Experimentally, SnNiCu2 (alloy, Fm-3m) has a formation enthalpy of -0.1461 eV/atom (298 K, tin solution drop calorimetry). With GGA-PBE, we obtain for SnNiCu2 [No. 38] (remark: doubtful: it includes the strain energy of another functional's geometry) a heat of formation of -0.04 eV atom⁻¹.